{"formula": "Ga1 Li1 Pt1 Ti1", "sg": "F-43m, cubic", "case": "on the lattice of LiZrPtGa", "xc": "DFT-PBEsol", "strong-absorption onset (α = 10 μm⁻¹) [eV]": 1.399, "optical reflectivity at a wavelength of 589 nm [%]": 59.47, "real refractive index (589 nm)": 2.860, "extinction coefficient k at 589 nm": 3.651, "real refractive index (193 nm)": 1.305, "extinction coefficient k at 193 nm": 1.992}
{"formula": "Au1 Cl1 S2", "sg": "C2221, orthorhombic", "case": "+0.5% uniaxial strain along [100]", "xc": "DD-r2SCANH", "strong-absorption onset (α = 10 μm⁻¹) [eV]": 2.268, "optical reflectivity at a wavelength of 589 nm [%]": 33.07, "real refractive index (589 nm)": 3.703, "extinction coefficient k at 589 nm": 0.111, "real refractive index (193 nm)": 2.215, "extinction coefficient k at 193 nm": 0.971}
{"formula": "Al1 In4 P4 Sb1", "sg": "Imm2, orthorhombic", "case": "+3% biaxial strain in the (001) plane, other dimensions held", "xc": "DFT-HSE06", "strong-absorption onset (α = 10 μm⁻¹) [eV]": 2.205, "optical reflectivity at a wavelength of 589 nm [%]": 32.69, "real refractive index (589 nm)": 3.624, "real refractive index (193 nm)": 1.351, "extinction coefficient k at 193 nm": 2.499}
{"formula": "Bi2O2Se (bismuth oxyselenide)", "sg": "I4/mmm, tetragonal", "xc": "DFT-r2SCAN", "strong-absorption onset (α = 10 μm⁻¹) [eV]": 2.014, "optical reflectivity at a wavelength of 589 nm [%]": 37.59, "real refractive index (589 nm)": 4.068, "extinction coefficient k at 589 nm": 0.625, "real refractive index (193 nm)": 1.086, "extinction coefficient k at 193 nm": 2.122}
{"formula": "C1 N2 O1 Te2", "sg": "P212121, orthorhombic", "xc": "r2SCAN+D3(BJ)", "strong-absorption onset (α = 10 μm⁻¹) [eV]": 1.296, "optical reflectivity at a wavelength of 589 nm [%]": 26.91, "real refractive index (589 nm)": 1.364, "extinction coefficient k at 589 nm": 1.370, "real refractive index (193 nm)": 2.098, "extinction coefficient k at 193 nm": 0.984}
{"formula": "LaSeH", "sg": "P-6m2", "xc": "SCAN", "strong-absorption onset (α = 10 μm⁻¹) [eV]": 3.310, "optical reflectivity at a wavelength of 589 nm [%]": 23.93, "real refractive index (589 nm)": 2.915, "extinction coefficient k at 589 nm": 0.000, "real refractive index (193 nm)": 2.351, "extinction coefficient k at 193 nm": 2.418}
{"formula": "SrSiF6 (strontium hexafluorosilicate)", "sg": "R-3, rhombohedral", "xc": "DFT-HSE06", "remark": "doubtful: it relaxed to a cell whose proportions differ from the given one's by over 8%", "strong-absorption onset (α = 10 μm⁻¹) [eV]": 10.73, "optical reflectivity at a wavelength of 589 nm [%]": 1.769, "real refractive index (589 nm)": 1.307, "extinction coefficient k at 589 nm": 0.000, "real refractive index (193 nm)": 1.344, "extinction coefficient k at 193 nm": 0.000}
{"formula": "chalcopyrite silver gallium selenide", "case": "+2.25% shear strain between [001] and [110]", "experiment": "unstrained AgGaSe2 (chalcopyrite, I-42d): refractive index 2.6 (mid-infrared)", "xc": "DFT-r2SCAN", "strong-absorption onset (α = 10 μm⁻¹) [eV]": 2.260, "optical reflectivity at a wavelength of 589 nm [%]": 27.48, "real refractive index (589 nm)": 3.160, "extinction coefficient k at 589 nm": 0.350, "real refractive index (193 nm)": 2.206, "extinction coefficient k at 193 nm": 1.856}
{"formula": "Bi2 N2 O2 Si1", "sg": "P-3m1, trigonal", "case": "on the lattice of Bi2CN2O2", "xc": "HSEsol", "strong-absorption onset (α = 10 μm⁻¹) [eV]": 1.982, "optical reflectivity at a wavelength of 589 nm [%]": 28.58, "real refractive index (589 nm)": 3.179, "extinction coefficient k at 589 nm": 0.586, "real refractive index (193 nm)": 2.556, "extinction coefficient k at 193 nm": 1.612}
{"formula": "anti-La2O3-type magnesium nitride", "experiment": "Mg3N2 (Ia-3): refractive index 2.3 (film, at 886 nm, spectroscopic ellipsometry)", "xc": "DFT-PBEsol", "strong-absorption onset (α = 10 μm⁻¹) [eV]": 3.124, "optical reflectivity at a wavelength of 589 nm [%]": 20.56, "real refractive index (589 nm)": 2.647, "extinction coefficient k at 589 nm": 0.169, "real refractive index (193 nm)": 2.247, "extinction coefficient k at 193 nm": 1.766}
{"formula": "Al4 Ge1 O14 Si3", "sg": "R-3m, rhombohedral", "case": "on the lattice of Sc4Si3GeO14", "xc": "DFT-r2SCAN", "strong-absorption onset (α = 10 μm⁻¹) [eV]": 4.476, "optical reflectivity at a wavelength of 589 nm [%]": 10.13, "real refractive index (589 nm)": 1.934, "extinction coefficient k at 589 nm": 0.000, "real refractive index (193 nm)": 2.087, "extinction coefficient k at 193 nm": 0.284}
{"formula": "Au1 Cs5 O2 Te1", "sg": "P4/mmm, tetragonal", "case": "+1.5% uniaxial strain along [001]", "xc": "ωB97X", "strong-absorption onset (α = 10 μm⁻¹) [eV]": 7.356, "optical reflectivity at a wavelength of 589 nm [%]": 5.872, "real refractive index (589 nm)": 1.640, "extinction coefficient k at 589 nm": 0.000, "real refractive index (193 nm)": 1.899, "extinction coefficient k at 193 nm": 0.002}
{"formula": "ordered AlSb0.5P0.5", "sg": "I-42d, tetragonal", "case": "at 2 GPa", "xc": "DFT-HSE06", "strong-absorption onset (α = 10 μm⁻¹) [eV]": 3.066, "optical reflectivity at a wavelength of 589 nm [%]": 27.22, "real refractive index (589 nm)": 3.180, "extinction coefficient k at 589 nm": 0.075, "real refractive index (193 nm)": 1.530, "extinction coefficient k at 193 nm": 2.808}
{"formula": "Br2 H2 Hf2 Se1 Te1", "sg": "Pm, monoclinic", "xc": "rev-vdW-DF2", "strong-absorption onset (α = 10 μm⁻¹) [eV]": 2.051, "optical reflectivity at a wavelength of 589 nm [%]": 36.30, "real refractive index (589 nm)": 3.928, "extinction coefficient k at 589 nm": 0.615, "real refractive index (193 nm)": 1.928, "extinction coefficient k at 193 nm": 2.044}
{"formula": "Nb2 Os3 Sn2", "sg": "R3m, rhombohedral", "case": "-1% uniaxial strain along [0001]", "xc": "DFT-r2SCAN", "strong-absorption onset (α = 10 μm⁻¹) [eV]": 1.407, "optical reflectivity at a wavelength of 589 nm [%]": 55.38, "real refractive index (589 nm)": 5.804, "extinction coefficient k at 589 nm": 2.394, "real refractive index (193 nm)": 1.536, "extinction coefficient k at 193 nm": 2.550}
{"formula": "In2 O6 Pb1 Zr1", "sg": "R3, rhombohedral", "xc": "GW (G0W0 from r2SCAN)", "strong-absorption onset (α = 10 μm⁻¹) [eV]": 4.317, "optical reflectivity at a wavelength of 589 nm [%]": 13.71, "real refractive index (589 nm)": 2.176, "extinction coefficient k at 589 nm": 0.000, "real refractive index (193 nm)": 2.563, "extinction coefficient k at 193 nm": 1.119}
{"formula": "Ge1 O3 Si1", "sg": "Pm-3m, cubic", "xc": "rev-vdW-DF2+U", "strong-absorption onset (α = 10 μm⁻¹) [eV]": 3.528, "optical reflectivity at a wavelength of 589 nm [%]": 22.73, "real refractive index (589 nm)": 2.822, "extinction coefficient k at 589 nm": 0.000, "real refractive index (193 nm)": 1.945, "extinction coefficient k at 193 nm": 1.736}
{"formula": "alpha-PbO2-type SnO2", "sg": "Pbcn", "case": "-3% biaxial strain in the (100) plane", "experiment": "unstrained SnO2 (tetragonal, P42/mnm): refractive index 1.997 (293 K)", "xc": "SOGGA", "strong-absorption onset (α = 10 μm⁻¹) [eV]": 3.596, "optical reflectivity at a wavelength of 589 nm [%]": 15.51, "real refractive index (589 nm)": 2.292, "extinction coefficient k at 589 nm": 0.120, "real refractive index (193 nm)": 2.193, "extinction coefficient k at 193 nm": 0.762}
{"formula": "Hf2 Pt1 S6", "sg": "R-3, rhombohedral", "case": "at 2 GPa", "xc": "OFR2", "strong-absorption onset (α = 10 μm⁻¹) [eV]": 1.619, "optical reflectivity at a wavelength of 589 nm [%]": 36.66, "real refractive index (193 nm)": 2.119, "extinction coefficient k at 193 nm": 1.585}
{"formula": "S (sulfur)", "sg": "Cmcm, orthorhombic", "experiment": "S (Fddd): refractive index 2.038 (native sulphur)", "xc": "rev-vdW-DF2", "strong-absorption onset (α = 10 μm⁻¹) [eV]": 1.438, "optical reflectivity at a wavelength of 589 nm [%]": 40.81, "real refractive index (589 nm)": 3.932, "extinction coefficient k at 589 nm": 1.500, "real refractive index (193 nm)": 1.871, "extinction coefficient k at 193 nm": 0.488}
{"formula": "Al2 As6 Ga1 In3", "sg": "Cm, monoclinic", "case": "+2.4% biaxial strain in the (001) plane", "xc": "vdW-DF-cx", "strong-absorption onset (α = 10 μm⁻¹) [eV]": 1.559, "optical reflectivity at a wavelength of 589 nm [%]": 42.53, "real refractive index (589 nm)": 4.010, "extinction coefficient k at 589 nm": 1.676, "real refractive index (193 nm)": 0.954, "extinction coefficient k at 193 nm": 2.337}
{"formula": "Ba3 Se4 Zn1", "sg": "R-3c, rhombohedral", "case": "-0.8% uniaxial strain along [0001]", "xc": "evGW@r2SCAN", "strong-absorption onset (α = 10 μm⁻¹) [eV]": 3.931, "optical reflectivity at a wavelength of 589 nm [%]": 15.27, "real refractive index (589 nm)": 2.283, "extinction coefficient k at 589 nm": 0.000, "real refractive index (193 nm)": 2.784, "extinction coefficient k at 193 nm": 1.415}
{"formula": "O6 S1 Sb2", "sg": "Ccce, orthorhombic", "case": "on the lattice of Sb2SeO6", "xc": "TASK", "strong-absorption onset (α = 10 μm⁻¹) [eV]": 3.988, "optical reflectivity at a wavelength of 589 nm [%]": 14.25, "real refractive index (589 nm)": 2.213, "extinction coefficient k at 589 nm": 0.000, "real refractive index (193 nm)": 2.333, "extinction coefficient k at 193 nm": 1.337}
{"formula": "Cd2 Mg2 S2 Se1 Te1", "sg": "Pm, monoclinic", "xc": "SOGGA11-X", "strong-absorption onset (α = 10 μm⁻¹) [eV]": 5.161, "optical reflectivity at a wavelength of 589 nm [%]": 12.49, "real refractive index (589 nm)": 2.093, "extinction coefficient k at 589 nm": 0.000, "real refractive index (193 nm)": 2.978, "extinction coefficient k at 193 nm": 0.913}